6H-Ba3ZnRu2O9: theory against experiment

Debye temperature
- experiment: 390 K (polycrystal, calorimetric, heat capacity)
- calculated, r2SCAN: 392 K